Calculated properties

(110) BaSrBiCl surface in P4/mmm, 6.6 Å thick film; DFT-r2SCAN; VBM depth below vacuum 3.4 eV
(010) Ca$_4$PAsI$_2$ surface in C2/m, 6.5 Å thick film; DFT-PBE; VBM depth below vacuum 3.5 eV
δ-GaSe, two-dimensional crystal, 4 monolayers; HSE06@PBE; VBM depth below vacuum 5.6 eV [observed: GaSe (P-6m2): ionisation energy 5.4 eV (ultraviolet photoemission in ultrahigh vacuum)]
(11$\bar{2}$0) wurtzite MgTe surface in P6$_3$mc, 9.2 Å thick film; DFT-PBE; VBM depth below vacuum 5.9 eV
Sc2O3 in R-3c, (0001) surface, 4.7 Å film; revPBE; VBM depth below vacuum 3.6 eV
HfZrO4 in Pc, (010) surface, 5.3 Å film; DFT-PBEsol; VBM depth below vacuum 7.1 eV
(100) Sc$_5$InN$_6$ surface in C2/m, 6.8 Å thick film; BLYP; VBM depth below vacuum 3.5 eV
(001) gamma-LiAlO$_2$ surface, 9.4 Å thick film; revPBE+D3(BJ); VBM depth below vacuum 6.2 eV
GeSiP2, sheet; PBE+D3; VBM depth below vacuum 5.8 eV
(11$\bar{2}$0) Ga$_2$AlN$_3$ surface in P3m1, 9.5 Å thick film; HSE06@PBE; VBM depth below vacuum 6.6 eV
Bi6Te5SSe3, sheet; DFT-PBEsol (remark: doubtful); VBM depth below vacuum 5.9 eV
(10$\bar{1}$0) B4 MgO surface, 5.7 Å thick film; DFT-PBEsol; VBM depth below vacuum 5.6 eV [observed: MgO (Fm-3m): ionisation energy 6.7 eV (MIES)]
(010) Cd$_3$Zn$_2$Se$_4$Te surface in Cm, 8.6 Å thick film; DFT-PBE; VBM depth below vacuum 5.6 eV
(100) Mg$_4$CdS$_5$ surface in I$\bar{4}$m2, 6.0 Å thick film; DFT-PBEsol; VBM depth below vacuum 6.0 eV
(010) Ga$_2$AlPAs$_2$ surface in Cm, 7.9 Å thick film; DFT-r2SCAN; VBM depth below vacuum 5.5 eV
SrCaPBr in P4/mmm, (110) surface, 6.1 Å film; revPBE+D3; VBM depth below vacuum 3.4 eV